Calculated properties

| Crystal | Space group | System | Functional | Remark | Result | lab value |
|---|---|---|---|---|---|---|
| ZrCo₄Pd | F-43m | - | DFT (r2SCAN) | - | length of lattice vector a 6.802 Å | - |
| PdPtAs4 | P21/c | (001) surface, 9.0 Å film | DFT (PBEsol) | - | density of states within about 0.2 eV of the Fermi energy 0.422 states/eV per atom | - |
| (010)-oriented SrI₂ surface | Pbca | 15.2 Å thick film | hybrid DFT (HSE06) | - | calculated direct band gap 4.594 eV | - |
| V₃Cr₅ | Cmmm | neutral vanadium-on-Cr antisite (site 3 of 3), supercell of 32 atoms, under vanadium-rich conditions | N12 | doubtful: it includes the strain energy of another functional's geometry | defect formation energy -0.04 eV | - |
| Ti₂Ni₃ | Cmcm | - | PET-OMat-S (machine-learned potential) | - | formation energy -0.43 eV atom⁻¹ | - |
| FeAl₆Si₂ | P-62m | Ge substitutional on Si (Ge_Si), substitution level 1/6 | DFT (LDA) | - | density of states within about 0.4 eV of the Fermi energy 0.367 states/eV per atom | - |
| ZrNb₃Ta₂Au₄ | Amm2 | - | DFT (PBEsol) | - | longitudinal wave velocity of the polycrystalline aggregate 4.425 km s⁻¹; transverse elastic wave velocity in the polycrystal 2.182 km s⁻¹; Debye temperature from elastic wave velocities 280.2 K | - |
| chalcopyrite CuAlSe₂ | - | - | WC | - | V/N 21.9 Å^3/atom | volume 21.54 Å³/atom (diffraction) |
| SrCu₂O₂ | I4₁/amd | Se substitutional on O (Se_O), substitution level 1/20 | r2SCAN+rVV10 | doubtful: it includes the strain energy of another functional's geometry | substitution energy 2.62 eV | - |
| (10-10)-oriented ordered InP₀.₂₅As₀.₇₅ surface | R-3m | 3.4 Å thick film | DFT (LDA) | - | work function Φ 4.61 eV | - |
| FeCoAl₂ | Fm-3m | - | PBEsol+DMFT | - | maximum dynamically screened moment of a d shell in the paramagnetic state 0.332 μ_B; highest instantaneous on-site magnetic moment of the d electrons 1.630 μ_B; quasiparticle mass renormalization 1.431 | - |
| BaSr₃Pd | Pm-3m | neutral missing Pd atom (V_Pd), 35-atom simulation cell | DFT (r2SCAN) | - | average displacement of first-nearest-neighbor atoms away from the defect site 0.082 Å; max. displacement of host atoms 0.082 Å | - |
| (11-20)-oriented Mg₃Y₄Bi surface | R-3m | 5.3 Å thick film | DFT (r2SCAN) | - | density of states within about 0.2 eV of the Fermi energy 1.141 states/eV per atom | - |
| (010)-oriented ordered In₀.₂₅Al₀.₇₅Sb surface | Cm | 4.4 Å thick film | PET-OMat-S (machine-learned potential) | - | E_surf 0.41 J/m2 | - |
| EuMg2SiGe | Cmcm | - | DFT (PBEsol) | - | magnetization M 1.40 μ_B/atom | - |
| ordered In₀.₂Ga₀.₈Sb | Imm2 | - | r2SCANh | - | calculated electronic band gap 0.61 eV | - |
| Ti4AuC2Sb | P-6m2 | (11-20) surface, 6.2 Å film | DFT (r2SCAN) | - | E_surf 1.85 J/m2 | - |
| ordered Si₁.₅Ge₀.₅C | P2 | Bi substitutional on Ge (Bi_Ge), substitution level 1/4 | DFT (r2SCAN) | - | length of lattice vector a 4.767 Å; b 4.815 Å; c-axis lattice parameter 7.555 Å; average distance from the dopant site to its 4 nearest neighbors 2.487 Å; relative change in volume per atom 2.841 % | - |
| Sr4Sb2N | I4/mmm | (100) surface, 5.0 Å film | hybrid DFT (HSE06) | doubtful | density of states within about 0.2 eV of the Fermi energy 0.692 states/eV per atom | - |
| Hf₂CSb | R-3m | - | DFT (r2SCAN) | - | length of lattice vector a 3.436 Å; c-axis lattice parameter 20.66 Å | - |
| ordered In₂S₁.₅Se₁.₅ | Cm | - | DFT (r2SCAN) | - | length of lattice vector a 13.42 Å; b 4.071 Å; c-axis lattice parameter 11.49 Å | - |
| Nb₃B₂ | P4/mbm | Zn substitutional on Nb (Zn_Nb) (12-fold site), substitution level 1/18 | BEEF-vdW | doubtful: it includes the strain energy of another functional's geometry | substitution energy 1.06 eV | - |
| (001)-oriented Fe₂Ir surface | Cmcm | 4.0 Å thick film | DFT (PBEsol) | not the ground state | E_surf 2.77 J/m2 | - |
| Ca2YAg | P4mm | (110) surface, 5.2 Å film | DFT (r2SCAN) | - | E_surf 0.65 J/m2 | - |
| (100)-oriented Ca₂Cu₂Ga surface | Immm | 8.5 Å thick film | r2SCAN+D3(BJ)-ATM | doubtful | density of states within about 0.2 eV of the Fermi energy 0.439 states/eV per atom | - |
| Nb₃WV₂C₆ | Pm | - | DFT (r2SCAN) | - | density of states within about 0.4 eV of the Fermi energy 0.431 states/eV per atom | - |
| RbCaH3 | Pm-3m | Y substituting for Ca, 7.14% Y | HLE17 | - | largest on-site spin moment 0.488 μ_B | - |
| Sr₅RhAg₂ | P-1 | - | DFT (r2SCAN) | - | length of lattice vector a 7.486 Å; b 8.417 Å; c-axis lattice parameter 9.857 Å | - |
| Ba₂PrSbO₆ | R-3 | - | DFT (PBEsol) | - | magnetization M 0.20 μ_B/atom | - |
| ZrSnS₂Se₂ | C2/m | sheet, 2 layers thick | r2SCAN-L | - | calculated direct band gap 1.012 eV | - |
| CaLaNi4In2 | Pmm2 | neutral Ca vacancy, 32-atom cell | hybrid DFT (HSE06) | - | density of states within about 0.4 eV of the Fermi energy 0.528 states/eV per atom | - |
| Ti₃Si₅C₈ | Pm | P substitutional on C (P_C) (site 3 of 8), substitution level 1/16 | r2SCAN+rVV10 | doubtful: it includes the strain energy of another functional's geometry | substitution energy 1.47 eV | - |